| formula | space group | case | theory | remark | result | experiment |
|---|---|---|---|---|---|---|
| monoclinic W3TaGeSi7 | Cm | - | PET-OMat-S (machine-learned potential) | without LO-TO splitting | highest zone-center phonon frequency 413 cm-1 | - |
| Ag2SO4 | Fddd | on the lattice of Na2SO4 | PBEsol | doubtful | mean electronic relative permittivity 3.827; long-wavelength refractive index (mean over directions) 1.956 | unstrained Ag2SO4 (Fddd): refractive index = 1.758 |
| trigonal ordered CuIn0.5Ga0.5O2 | P-3m1 | - | PBE | - | calculated smallest direct gap 1.011 eV | - |
| trigonal GaSbO4 | P3_121 | - | PBE | - | mean electron effective mass 0.41 m_e | - |
| ScNbO4 | Cmmm | - | PBE | - | formation energy -3.0 eV/atom | - |
| ZrSnS4 | - | nanosheet, uniaxially strained in-plane by +0.75%, normal to a shortest lattice vector | HSE06@PBE | - | ionization energy 7.1 eV | - |
| cubic PtFe | Pm-3m | - | PBEsol | not the ground state | formation energy 0.0 eV/atom | PtFe (P4/mmm): formation enthalpy = -46 kJ/mol (high-temperature direct synthesis calorimetry) |
| tetragonal Co3Ni3Sb2 | P4mm | - | PBEsol | - | net magnetic moment 0.1 μB/atom | - |
| orthorhombic WTi2VS8 | Cmm2 | +3.6% (001) biaxial strain, out-of-plane dimension fixed | TPSS | - | calculated band gap 0.0 eV | - |
| stannite-type Cu2CoSiS4 | - | under 10 GPa | TPSS | - | density of states within about 0.4 eV of the Fermi level 0.285 states/eV per atom; largest spin moment on one atom 1.901 μB | - |
| monoclinic Ga5AlN6 | Cm | - | HSE06@PBE | - | calculated smallest direct gap 3.283 eV | - |
| orthorhombic GaAl2N3 | C222 | biaxially strained by +1% in the (100) plane | PBEsol | - | hole mass (harmonic mean over directions) 0.609 m_e; energy relative to the unstrained cell 1.682 meV/atom; mean in-plane stress, positive in tension 2.556 GPa | - |